formula; symmetry; case; method; remark; computed energy gap [eV]; measured
Sn3SSe5; P31m; -; B3PW91; -; 1.9; Sn3SSe5 (alloy, P-3m1): optical gap = 1.41 eV (300 K, piezoreflectance)
Au2In; -; (101) film, about 9 Å thick, with Cu for the outermost In; DFT (PBEsol); -; 0.0; -
Ca8Cu3Ni; Pm; -; DFT (PBEsol); -; 0.0; -
(100) Sn2HgS3 surface; I4/mmm; 5.9 Å thick layer; MVS; -; 0.0; -
(101) TaNbC2 surface; I4_1/amd; 11.9 Å thick layer; hybrid DFT (HSE06); -; 0.0; -
Ta2Mo; C2/m; -; PBEsol+DMFT; -; 0.0; -
(010) Fe2Co2Al7 surface; C2/m; 7.4 Å thick layer; HSE03; -; 0.0; -
Ga2AlP3; Cc; (010) surface, 11.6 Å film; DFT (PBEsol); -; 1.1; -
Ba2In2Bi2P; C2/m; (010) surface, 6.5 Å film; HISS; -; 0.0; -
SnGeIn4Te8; C2/m; sheet, 1 layer; HISS; doubtful: the cells may differ in a second way, such as a distortion that only some of them made, so their differences needn't come from the stated change; 0.0; -
AlB2; -; (11-20) thin film, thickness ≈ 8 Å; DFT (r2SCAN); -; 0.0; -
(110) Hf3ZrC4 surface; P4/mmm; 4.6 Å thick layer; hybrid DFT (HSE06); -; 0.0; -
Ni5In3Sn2; Cmcm; -; HISS; -; 0.0; -
SrZn2AlSi; I4mm; -; hybrid DFT (HSE06); -; 0.0; -
YAlC; Cmcm; -; DFT (PBEsol); -; 0.0; -
(100) TiCo2Al surface; Imm2; 9.2 Å thick layer; hybrid DFT (HSE06); -; 0.0; -
Ga2TeSe; P6_3mc; ultrathin sheet, 3 ML; GW (G0W0@r2SCAN); -; 1.8; GaTe0.5Se0.5 (alloy, monoclinic, C2/m): band gap = 1.8 eV (nanostructure, photoluminescence)
(10-11) Cu4Al surface; P-3m1; 9.0 Å thick layer; HSE12s; -; 0.0; -
(100) VBiO3 surface; Pnma; 8.4 Å thick layer; HSE12; -; 2.5; -
Sn2SSe2Te; Imm2; (110) surface, 16.3 Å film; hybrid DFT (HSE06); -; 0.0; -
NaCaClBr2; Cmcm; -; hybrid DFT (HSE06); -; 5.4; -
Sn2SiGeTe6; P31m; -; DFT (r2SCAN); -; 0.0; -
Hf3TiS4Se4; Cm; sheet, 2 layers; r2SCAN+rVV10; -; 0.5; -
(110) LiAlO2 surface; I4_1/amd; 5.5 Å thick layer; GW (G0W0@r2SCAN); doubtful; 7.0; -
ZnAl4As4Se; R3m; (11-20) surface, 6.0 Å film; vdW-DF3-opt2; -; 0.5; -
(110) wurtzite-derived Mg2SbN3 surface; Cmc2_1; 5.1 Å thick layer; HISS+SOC; -; 2.5; -
(110) Ga2SiSe surface; I-42d; 8.0 Å thick layer; HISS; -; 1.7; -
(110) Sc2MoMn surface; P4mm; 4.3 Å thick layer; DFT (r2SCAN); -; 0.0; -
Sr2CuFeO3S; P4/nmm; -; PBEsol+SOC; doubtful: a reported test of magnetic order or of stability may not show what is said of it; 0.0; -
(110) Mg2Hf2Ti surface; I4/mmm; 8.5 Å thick layer; DFT (LDA); -; 0.0; -
Hf2TiN3; P2_1/m; -; hybrid DFT (HSE06); -; 0.0; -
(11-20) Rh2Zn4GeSi surface; P-6m2; 4.1 Å thick layer; optB88-vdW; -; 0.0; -